First-principles data

rhombohedral dibismuth tritelluride (R-3m), under 4.5 GPa / r2SCAN+D3(BJ) (remark: without LO-TO splitting) / top optical phonon 156 cm-1; vs measured: Bi2Te3 (R-3m) at ambient pressure: highest zone-centre phonon = 137.6 cm⁻¹ (4 K, Raman scattering)
AuTi3N (Pm-3m), +2% equibiaxial strain in (001) / LDA / calculated band gap 0.0 eV
Ga2AlPd3O6 (C2/m) / RPA@r2SCAN / energy of formation -1.7 eV/atom
Ca2Li2Br5Cl (P1) / r2SCAN / volume 27 Å³/atom
Zr3HfO (Pm-3m) / PBEsol / density of states within about 0.2 eV of the Fermi level 0.753 states/eV per atom / shear modulus (Hill average) 72.09 GPa / Young's modulus (Hill average) 184.7 GPa / elastic constant C11 218.7 GPa / elastic constant C12 101.8 GPa / elastic constant C44 82.91 GPa
Cu2Mg2La (I4/mmm) / MACE-MPA-0 (machine-learned potential) / shear modulus (Hill average) 13.16 GPa / Young's modulus (Hill average) 36.11 GPa / elastic constant C11 52.53 GPa / elastic constant C12 48.28 GPa / elastic constant C13 37.30 GPa / elastic constant C33 72.50 GPa
GaPt5 (Cmmm) / r2SCAN / calculated band gap 0.0 eV
GaHg2CuSe4 (I-4) / SevenNet-l3i5 (machine-learned potential) / energy of formation -0.3 eV/atom
OsNbP (F-43m) / HSE06 / calculated smallest direct gap 2.274 eV / hole mass (harmonic mean over directions) 0.466 m_e
SnGe6Si (I-4) / HSE06 / volume 24 Å³/atom
HgCd3Se2STe (Cm) / Stillinger-Weber (force field) / bulk modulus 52 GPa
AlGa5P4Sb2 (Pmm2), +1.5% biaxial strain parallel to (001), zero out-of-plane strain / PBEsol / lowest optical phonon at the zone centre (negative if imaginary) 50.32 cm⁻¹
rutile TiO2 (P42/mnm), +5.4% shear strain between [110] and [001] / PBEsol / mean electronic relative permittivity 7.917 / long-wavelength refractive index (mean over directions) 2.814; vs measured: unstrained TiO2 (P42/mnm): electronic permittivity = 6.34 (average over crystal directions); unstrained TiO2 (rutile, P42/mnm): refractive index = 2.616 (at 589 nm, lower of two principal indices)
wurtzite CdSe (P63mc), +2% biaxial strain in the (10-10) plane / HSE06 (remark: without LO-TO splitting) / top optical phonon 175 cm-1
Cu2MgGeSe4 (I-42m), -3% [001] uniaxial strain / PBEsol / lowest optical phonon at the zone centre (negative if imaginary) 48.48 cm⁻¹
indium pyrosilicate (C2/m) / PBEsol / shear modulus (Hill average) 62.95 GPa / Young's modulus (Hill average) 167.2 GPa / Poisson's ratio (Hill average) 0.328 / longitudinal speed of sound in a polycrystal 7.005 km/s / transverse speed of sound in a polycrystal 3.543 km/s / elastic Debye temperature 516.9 K
WS3 (Pmma) / PET-OMAD-S (machine-learned potential) / volume 29 Å³/atom
Hg3BeS4 (P-43m) / HSE06 / calculated band gap 1.2 eV
Cu2NiSc3 (P4/mmm) / PBEsol / lowest optical phonon at the zone centre (negative if imaginary) 95.84 cm⁻¹ / resistivity from phonons at 300 K (in the basal plane) 18.59 μΩ cm / resistivity from phonons at 300 K (along c) 25.84 μΩ cm / electron-phonon coupling constant λ 0.418 / electrons' mean free path at 300 K 4.534 nm
calcium selenogallate (I422) / DD-r2SCANH / calculated band gap 3.1 eV
AgCa3Sr (Pm-3m) / BEEF-vdW / bulk modulus 19 GPa
lutetium sesquiselenide (R-3c) / AM05 / volume 27 Å³/atom
BeNaSb (P63/mmc) / LDA / mean electronic relative permittivity 10.68 / long-wavelength refractive index (mean over directions) 3.268
rutile tin(IV) oxide (P42/mnm) / PBEsol (remark: doubtful) / static permittivity 12; vs measured: static permittivity = 12.6
δ-yttrium(II) hydride / HISS / volume 12 Å³/atom; vs measured: volume = 12.02 Å³/atom (diffraction)
Al4P3As (Amm2) / HSE06 / calculated smallest direct gap 2.160 eV
gadolinium disilicate (C2/m), +1.5% equibiaxial strain in (100) / HSE06 (remark: without LO-TO splitting) / top optical phonon 1075 cm-1
Rh3Mo2Mg (P4/mmm) / r2SCAN+SOC / volume 15 Å³/atom
Au2InSi3 (P-4m2) / optB88-vdW / density of states within about 0.2 eV of the Fermi level 0.380 states/eV per atom
CuRhMo3Ti3 (R3) / PBEsol / energy of formation -0.2 eV/atom
BaScAl (P4/nmm) / PBEsol / volume 32 Å³/atom
2H-WS2 (P63/mmc), +4.5% shear strain between [0001] and [1-100] / optB88-vdW (remark: without LO-TO splitting) / top optical phonon 431 cm-1; vs measured: unstrained WS2 (P63/mmc): highest zone-centre phonon = 438.3 cm⁻¹ (powder, 300 K, infrared reflectance)